First-principles data

GeBiSbTe4 (space group R3m), -1% biaxial strain in the (0001) plane by rev-vdW-DF2 (remark: doubtful: the gap is so narrow that the bands may be inverted) => mean electron effective mass 0.12 electron masses
AgTe2Se (space group I4/mmm), -1.5% uniaxial strain along [001] by GGA-PBEsol (remark: doubtful) => density of states within about 0.2 eV of the Fermi level 0.504 states/eV per atom, energy relative to the unstrained cell 1.936 meV/atom
AuCu9Ga2 (space group No. 156), +0.8% (0001) biaxial strain by PET-OMAD-S (machine-learned potential) => energy relative to the unstrained cell 1.210 meV/atom, mean in-plane stress, positive in tension 1.884 GPa
elpasolite Cs2NaInCl6 by GGA-PBEsol => theoretical band gap 3.09 eV [observed: optical gap = 4.9 eV (powder, UV-vis absorption)]